Simulation summary

[HSE06] marcasite-type iron diselenide (remark: doubtful): computed minimum direct band gap = 2.094 eV
[RPBE] ordered Ga₁.₅Al₀.₅O₃ in R3, +1.5% uniaxial strain along [0001]: computed minimum direct band gap = 3.603 eV [experimental value: Ga1.5Al0.5O3 (alloy, monoclinic beta, C2/m): band gap = 5.15 eV (film, XPS energy loss onset)]
[HSE06] B1 cesium bromide: computed minimum direct band gap = 5.622 eV [experimental value: CsBr (Pm-3m): band gap = 7.3 eV]
[LDA] InScAl2N4 in P3m1, at 9 GPa: computed minimum direct band gap = 1.719 eV
[PBE] Ga3PAs2 in P3m1, at 6 GPa: computed minimum direct band gap = 0.709 eV
[GW (G0W0@LDA)] LiNaO in P6₃/mmc: computed minimum direct band gap = 5.251 eV
[GW (G0W0@PBE)] α-MgCl2 in R-3m: computed minimum direct band gap = 8.140 eV [experimental value: band gap = 7.5 eV (estimated from Cl K X-ray emission and absorption spectra)]
[HSE06@PBE] zirconium tetrachloride in P2/c, -1% uniaxial strain along [100]: computed minimum direct band gap = 5.208 eV
[HSE06] gamma-copper(I) bromide in F4̄3m: computed minimum direct band gap = 1.303 eV [experimental value: band gap = 3.07 eV (zinc blende, 0 K, direct)]
[PBEsol] Mg₂SiGeN₄ in Pc, +1.5% biaxial strain in the (010) plane, other dimensions held: computed minimum direct band gap = 3.442 eV
[GW (G0W0@PBE)] PbCsCl₂Br in P4/mmm: computed minimum direct band gap = 2.710 eV [experimental value: PbCsCl2Br (alloy, Pnma): band gap = 2.88 eV]
[GW (G0W0@PBE)] SiC₇ in P4̄3m, +2.4% biaxial strain in the (001) plane, other dimensions held: computed minimum direct band gap = 3.584 eV